Calculated properties

| Formula | Symmetry | System | observed | Method | Remark | Result |
|---|---|---|---|---|---|---|
| TiTa₂Mo₃ | P4/mmm | - | - | optPBE-vdW | - | DOS within ~0.2 eV of EF 1.152 states/eV per atom |
| Al₃TiRh₄ | P4/mmm | - | - | PET-OMAD-S (machine-learned potential) | - | atomic volume 13.4 Å³ per atom |
| Be₂Cd₂Se₃S | Cm | - | - | AK13 | - | average high-frequency dielectric constant 5.323; polarization-averaged long-wavelength refractive index 2.307 |
| Na₂YScSe₃S | Pm | - | - | RS-DDH | - | calculated band gap 2.78 eV |
| AgIn | Cmcm | - | - | AM05 | - | DOS within ~0.2 eV of EF 0.327 states/eV per atom |
| Ta₃NbMn₂ | Fmm2 | - | - | MACE-MPA-0 (machine-learned potential) | - | atomic volume 16.1 Å³ per atom |
| Fe₄Al₃ | I4/mmm | - | - | DFT-HSE06 | - | formation enthalpy -0.17 eV per atom |
| hydrogen | Pa-3 | under 4 GPa | - | SCAN+rVV10 | doubtful: the pseudopotential, basis or grid may have caused an error | atomic volume 6.2 Å³ per atom |
| CuIn₂SnBi | P3m1 | - | - | DFT-HSE06 | without LO-TO splitting | maximum zone-center phonon frequency (no LO-TO splitting) 150 cm^-1 |
| Ti₄PtLi | P4/mmm | biaxial ε∥ = -1.6%, (110) plane | - | DFT-r2SCAN | - | lowest zone-center optical phonon frequency (negative if imaginary) 113.0 cm^-1 |
| Hf₅ZrGa₃O₃ | Cm | - | - | DFT-r2SCAN | - | average nearest-neighbor distance around Hf (CN = 3) 2.308 Å; average nearest-neighbor distance around Zr (CN = 3) 2.344 Å |
| cubic cesium cadmium chloride | - | - | volume 28.12 Å³/atom (diffraction) | MACE-MPA-0 (machine-learned potential) | - | atomic volume 30.5 Å³ per atom |
| Ti4NiAu | P4/mmm | - | - | DFT-HSE06 | - | formation enthalpy -0.32 eV per atom |
| KBaTa2O6 | Fm-3m | - | - | DFT-HSE06 | - | νH 0.258; vL (polycrystal) 6.738 km/s; vt (polycrystal) 3.848 km/s; Debye temperature from elastic wave velocities 539.5 K |
| In₄N₂PBi | P3m1 | - | - | PBEsol+D3(BJ) | - | DOS within ~0.2 eV of EF 0.249 states/eV per atom |
| SrCo2As2 | I4/mmm | - | - | DFT-HSE06 | doubtful: it relaxed to a cell whose proportions differ from the given one's by over 8%; without LO-TO splitting | maximum zone-center phonon frequency (no LO-TO splitting) 258 cm^-1 |